Computed values

compound  symmetry  system  functional  remark  computed energy gap [eV]  experiment
CaSn2CdO4  Pm  P = 3 GPa  HSE06@PBE  -  1.3  -
CdZnAl4O8  F-43m  -  HSE06@PBE  -  4.7  -
LT-TiPtGe  -  uniaxial [001] strain of +2.4%, laterally clamped  GW (G₀W₀@PBE)  -  1.1  -
Ga3AlP3As  Amm2  -  PBE0@PBE  -  2.7  -
NiAs-type BaO  P63/mmc  +1% biaxial strain in the (0001) plane  PBE0+SOC  -  4.5  unstrained BaO (Fm-3m): band gap = 3.8 eV
GeSi3C4  P3m1  (0001)-plane biaxial strain: +0.75%  GFN1-xTB (tight binding)  -  2.7  -
YNbO4  P-4m2  P = 12 GPa  DFT-HSE06  -  3.1  YNbO4 (monoclinic fergusonite, C2/c) at ambient pressure: band gap = 4.56 eV (powder, 300 K, diffuse reflectance)
RbBe2BO3F2  R32  -  DFT-PBE  -  6.2  optical gap = 7.75 eV (UV absorption edge)
NaLaS2  R-3m  -  HSE06@PBE  -  3.5  -
PbGeP2  R3m  -  WC  doubtful: the gap is so narrow that the bands may be crossed or inverted  0.1  -
stishovite (SiO2)  P42/mnm  -  PBE0  -  7.9  optical gap = 8.75 eV (single crystal, 290 K, optical absorption threshold)
WMo3Te8  Imm2  +2.4% [010] uniaxial strain  DFT (LDA)  -  0.8  -
YInN2  Imm2  -  DFT-PBE  doubtful: the gap is so narrow that the bands may be crossed or inverted  0.0  -
Pb2SbVO6  Amm2  -  DFT-HSE06  -  0.0  -
SiC  C2/m  -  DFT-PBE  -  0.0  SiC (phase not stated): band gap = 2.9 eV
ZnSiN2  R3m  -  revPBE  -  0.6  -
Ge2Sc2S2Te3  Cm  -  DFT-PBE  -  0.7  -
GeBi2Sb2Te7  P-3m1  -  HSE06@PBE  doubtful: the step to a band edge, which was taken from another method's bands, may not hold here  0.4  -
GaAl5As6  Pmm2  -  DFT (LDA)  -  1.3  -
NbMnC  I-4m2  -  DFT-PBEsol  -  0.0  -
Sn3GeSi2N8  Pm  -  DFT-PBEsol  -  1.0  -
In2WO6  P4_2/mnm  (001)-plane biaxial strain: +2%  DFT-PBE  -  1.5  -
HfMoS2Te2  P3m1  (0001) plane strained biaxially by +1.6%, remaining dimensions unchanged  rev-vdW-DF2  -  0.0  -
InGaSe2  -  atomically thin sheet  HSE03  -  2.1  -
w-BN  P6_3mc  -1.2% [1-100] uniaxial strain  HSE06@PBE  -  6.5  unstrained BN (phase not stated): band gap = 6.4 eV (300 K, indirect)
HfZr3O8  P-4m2  (001)-plane biaxial strain: -2.4%  DFT-PBE  -  4.3  -
K2CdZnP2  P-6m2  on the lattice of K2CdZnAs2  r²SCAN0  -  1.6  -
NbMo2WSe8  Pmm2  (010)-plane biaxial strain: -0.75%  GFN1-xTB (tight binding)  -  0.0  -
WRe3Se5Te3  P3m1  -  DFT-HSE06  -  0.0  -
GeSi2N4  Pm  -2% [010] uniaxial strain  MS2  -  4.2  -
Cd6S2SeTe3  Cm  -  HSE06@PBE  -  1.4  -
In2GaAlAs2P2  Pmm2  +4.5% shear strain between [100] and [010]  PBE+D3(BJ)  -  1.0  -